First-principles data

Q: What does r²SCAN give for the (100) Zr$_3$GaN$_4$ surface in Pm$\bar{3}$m?
A: The surface energy is 1.16 J/m2.

Q: What does HSE06 give for K$_2$BaSnTe$_4$ in P2$_1$2$_1$2 (spin-restricted)?
A: The calculated least direct gap is 1.72 eV and the density is 4.43 g/cm³.
In experiments on K2BaSnTe4 (cubic), the density is 4.745 g/cm³ (single crystal, calculated from X-ray cell).

Task: estimate the G0W0@r2SCAN result for CdI2-type silicon(IV) sulfide in P$\bar{3}$m1 (start: r²SCAN).
Answer: least direct gap by G0W0 from r2SCAN 3.32 eV and excess of the least direct gap over the band gap by G0W0 from r2SCAN 0.64 eV

Task: estimate the r2SCANh result for Li3TaO4 in P2/c.
Answer: calculated least direct gap 6.14 eV, density 5.97 g/cm³ and energy above competing phases -24 meV/atom
In experiments on Li3TaO4 (alloy, Fm-3m), the smallest direct gap is 4.95 eV (diffuse reflectance).

Q: What does HSE06 give for AgLaOTe in P4/nmm?
A: The calculated band gap is 2.39 eV.

Task: estimate the r2SCAN+rVV10 result for CaSnSe2 in P4/mmm.
Answer: volume 26.4 Å³/atom

Task: estimate the Boltzmann equation in r2SCAN result for Ca(N3)2 in Fddd.
Answer: share of the lattice thermal conductivity that is tunnelling between modes at 300 K by the Boltzmann equation in r2SCAN 23.00 %, ratio of the best direction's lattice thermal conductivity to the worst's at 300 K by the Boltzmann equation in r2SCAN 1.64, lattice thermal conductivity in its worst direction at 300 K by the Boltzmann equation in r2SCAN 1.72 W/(m K), mean width of the phonons, as a share of their frequency, at 300 K by the Boltzmann equation in r2SCAN 4.70 %, mean lattice thermal conductivity at 300 K by the Boltzmann equation in r2SCAN 2.41 W/(m K) and mean lattice thermal conductivity in r2SCAN at 300 K in grains of 50 nm 2 W/(m K)

Task: estimate the PBE0 result for In$_2$Sc$_4$O$_9$ in P$\bar{3}$c1.
Answer: calculated least direct gap 6.20 eV, calculated band gap with spin-orbit coupling 6.19 eV, density 5.11 g/cm³ and energy above competing phases 46 meV/atom

Q: What does r2SCAN+D4 give for Ge2SiP3 in C2/m?
A: The formation energy is -0.07 eV/atom.

Q: What does r2SCAN+rVV10 give for ordered CdSe$_{0.8}$S$_{0.2}$ in I$\bar{4}$ (temperature: 300)?
A: The lattice thermal conductivity in its best direction at 300 K by the Boltzmann equation in r2SCAN is 6.17 W/(m K), the mean lattice thermal conductivity with one isotope of each element at 300 K by the Boltzmann equation in r2SCAN is 5.97 W/(m K), the share of the heat-carrying phonons' scattering that is by four-phonon collisions in r2SCAN with dispersion forces at 300 K is 40.2 %, the free path beyond which half of the heat is carried at 300 K by the Boltzmann equation in r2SCAN is 171.3 nm, the lattice thermal conductivity along a at 300 K by the Boltzmann equation in r2SCAN is 6.17 W/(m K) and the lattice thermal conductivity along b at 300 K by the Boltzmann equation in r2SCAN is 6.17 W/(m K).

Task: estimate the r2SCAN, on the structure from HSEsol result for Ag$_3$Se$_4$Cl in R3m.
Answer: electronic permittivity in r2SCAN 7.00

Q: What does r²SCAN give for B2 NiMn in Pm$\bar{3}$m?
A: The root-mean-square Fermi velocity is 6.19 10⁵ m/s, the plasma frequency along a is 6.34 eV, the plasma frequency along b is 6.34 eV and the plasma frequency along c is 6.34 eV.

Task: estimate the r²SCAN result for the (01$\bar{1}$2) SnTiS$_2$ surface in R$\bar{3}$m.
Answer: surface energy 0.42 J/m2

Q: What does r2SCAN+rVV10 give for SnHgAg$_2$Te$_2$S$_2$ in C2?
A: The volume is 28.4 Å³/atom.

Q: What does G0W0@r2SCAN, with spin-orbit coupling where it matters, averaged at 300 K, over all directions give for bismuth diselenide (BiSe$_2$) in C2/m (start: r²SCAN, carriers: electrons)?
A: The mean electron mass by G0W0 is 0.22 mₑ.

Task: estimate the r²SCAN result for pyrite-type rhodium(IV) oxide.
Answer: net magnetic moment 0.27 μB/atom

Q: What does the Boltzmann equation for a metal (r2SCAN, scaled by Ziman's formula, with PBEsol's spin-orbit correction) give for Hf$_2$Sc$_3$N$_4$ in C2/m (spin-orbit: if heavy)?
A: The phonon-limited resistivity at 77 K by Ziman's formula is 2.06 μΩ cm.

Q: What does PBEsol, for the best-conducting or the mean polarisation give for Pt$_6$SrAs$_2$ in Pa$\bar{3}$ (wavelength: 532, thickness: 10) (remark: above a zero of ε1 at 1.96 eV that is too damped to count)?
A: The energy of the lowest plasmon for the best-conducting or the mean polarisation is 22.34 eV.

Q: What does r2SCAN+rVV10 give for Sc3Ir2 in I4/mmm?
A: The net magnetic moment is 0.00 μB/atom.

Task: estimate the r²SCAN result for RhPd3 in I4/mmm.
Answer: net magnetic moment 0.65 μB/atom

Task: estimate the r2SCAN+rVV10 result for SnGa$_2$MgN$_4$ in Pmn2$_1$.
Answer: calculated band gap 1.80 eV

Task: estimate the HSE06 result for anti-PbCl2-type dicesium selenide.
Answer: calculated band gap 2.95 eV

Task: estimate the Boltzmann equation in the hybrid HSE06 result for NiSO4 in Cmcm (temperature: 300) (remark: without scattering by spins).
Answer: mean lattice thermal conductivity at 300 K by the Boltzmann equation in HSE06 7.89 W/(m K), lattice thermal conductivity in its worst direction at 300 K by the Boltzmann equation in HSE06 6.58 W/(m K) and ratio of the best direction's lattice thermal conductivity to the worst's at 300 K by the Boltzmann equation in HSE06 1.43

Task: estimate the r²SCAN result for the (11$\bar{2}$3) Ti$_2$In$_6$O$_{13}$ surface in R$\bar{3}$.
Answer: surface energy 0.84 J/m2

Task: estimate the r²SCAN result for Zn$_2$SrLi$_2$Si$_2$ in R$\bar{3}$m.
Answer: ratio of the second-greatest to the greatest of the three principal plasma energies 1, share of sunlight that a flat surface absorbs 54 %, transmittance of daylight through a film 10 nm thick 21 %, plasmonic quality −ε1/ε2 at 633 nm 0.00, reflectance at 633 nm 46 % and contrast of the reflectance between polarisations at 633 nm 3 points

Q: What does r²SCAN give for Fe4Co8Ga3Ge in R-3m?
A: The largest atomic moment is 2.99 μB, the magnetisation is 1.35 T, the size of the spin polarisation at Fermi level is 40 % and the lead of parallel spins over the best other order is 92 meV per magnetic atom.

Q: What does r²SCAN give for the (11-1) surface of Ag2B2Te3Se in C2?
A: The surface energy is 0.20 J/m2.

Task: estimate the r2SCAN+U+rVV10 result for MnFeCl4 in R-3m.
Answer: bulk modulus 25 GPa

Task: estimate the AMSET without the carriers' screening of phonons (r2SCAN's bands fitted to HSE06's, with spin-orbit coupling) result for BeGeP2 in I-42d.
Answer: share of polar phonons in the pure crystal's scattering of electrons at 900 K 91 %, ratio of the best axis's peak power factor with electrons at 900 K by AMSET to the worst axis's at that doping 1.1, peak power factor with electrons at 900 K by AMSET along the best axis 73.5 μW/(cm K²), conductivity with 10¹⁹ electrons per cm³ at 900 K by AMSET 97 S/cm and mobility with 10¹⁹ electrons per cm³ at 900 K by AMSET 60 cm²/(V s)

Q: What does PBE0 give for In$_8$Ba$_8$O$_{19}$ in Cm?
A: The formation energy is -2.10 eV/atom.

Task: estimate the r²SCAN result for niobium(III) nitride (NbN) in Fm$\bar{3}$m.
Answer: formation energy -1.10 eV/atom
Experimentally, NbN (phase not stated) has a formation enthalpy of -236.4 kJ/mol (298.15 K).

Task: estimate the AMSET without the carriers' screening of phonons (r2SCAN's bands fitted to HSE06's, with spin-orbit coupling) result for aluminium monoselenide (AlSe) in P6$_3$/mmc.
Answer: share of polar phonons in the pure crystal's scattering of electrons at 600 K 88 %, ratio of the best axis's peak power factor with electrons at 600 K by AMSET to the worst axis's at that doping 1.2, peak power factor with electrons at 600 K by AMSET along the best axis 22.6 μW/(cm K²), conductivity with 10¹⁹ electrons per cm³ at 600 K by AMSET 52 S/cm and mobility with 10¹⁹ electrons per cm³ at 600 K by AMSET 33 cm²/(V s)